Compound	Space group	Case	Functional	Remark	Result	measured
ordered W0.75Mo0.25Se2	Pmm2, no. 25	ε_biax = +4.5% in the (010) plane	PBE+D3(BJ)	-	hole effective mass (harmonic mean over directions) 0.702 m0; energy relative to the unstrained structure 52.05 meV per atom; mean in-plane stress (negative in compression) 8.782 GPa	-
ordered Ga0.5Sc0.25In0.25N	R3m, no. 160	-	DFT (PBE)	-	density ρ 6.696 g cm⁻³; mean NN distance 2.205 angstrom; lattice parameter a 3.157 angstrom; cell parameter along the c axis 30.62 angstrom; avg. NN distance at the Ga site (6 neighbors) 2.185 angstrom	-
gallium phosphide (GaP)	-	-	DFT (PBE)	-	Hill shear modulus 51.55 GPa; isotropic Young's modulus in the Voigt–Reuss–Hill (VRH) scheme 126.0 GPa; elastic stiffness constant C11 124.5 GPa; elastic stiffness constant C12 51.32 GPa; elastic stiffness constant C44 64.90 GPa	shear modulus 55.3 GPa (isotropic average of measured elastic constants), Young's modulus 140 GPa, C11 141.2 GPa (zincblende, single crystal, 300 K, n-type, 1-8e16 cm-3), C12 62 GPa (cubic), C44 70 GPa
ordered Sn0.25Ge0.25Si0.5O2	Immm, no. 71	-	DFT (PBEsol)	-	hole effective mass (harmonic mean over directions) 1.311 m0; Hill shear modulus 140.3 GPa; isotropic Young's modulus in the Voigt–Reuss–Hill (VRH) scheme 354.2 GPa; ν (Hill average) 0.262; speed of sound (longitudinal, polycrystalline) 8.826 km/s	-
In2PdPt	C2/m, no. 12	-	DFT (PBE)	-	density ρ 11.74 g cm⁻³; mean NN distance 2.821 angstrom; lattice parameter a 8.776 angstrom; unit cell dimension b 3.154 angstrom; cell parameter along the c axis 5.544 angstrom; interaxial angle β in the conventional cell 101.8 deg	-
BCMo2	R-3m, no. 166	-	SevenNet-l3i5 (machine-learned potential)	doubtful: it relaxed to a cell whose proportions differ from the given one's by over 8%	ΔE_f -0.09 eV per atom	-
NaSr2AsCl2	P-6m2	-	MACE-MPA-0 (machine-learned potential)	-	ΔE_f -1.68 eV per atom	-
InO3Sc	R32, no. 155	ε_biax = -1% in the (0001) plane	revPBE	-	electron effective mass m* 0.37 m0	-